Computed values

cubic antiperovskite Ca₃GeO [Pm3̄m, #221], at 2 GPa / B3PW91 / calculated smallest valence-to-conduction band gap at the same k-point 0.815 eV [experiment: Ca3GeO (Imma): optical gap = 0.8 eV (from a Tauc plot for a direct gap, at room temperature, by diffuse reflectance, on a pressed powder)]
BaZn [Cmcm, #63] / DFT (LDA) / DOS within ~0.4 eV of EF 0.929 states/eV per atom